Pt2Ga3 (P-3m1, No. 164), +1.5% biaxial strain in the (0001) plane by r2SCAN → volume 16.6 Å³ per atom; vs measured: unstrained Pt2Ga3 (P-3m1): volume 15.95 Å³/atom (diffraction)
TiMoN2 (Imm2, No. 44), -2.4% biaxial strain in the (001) plane by r2SCAN+rVV10 → energy relative to the unstrained cell 31.82 meV/atom, mean in-plane stress, positive in tension -22.23 GPa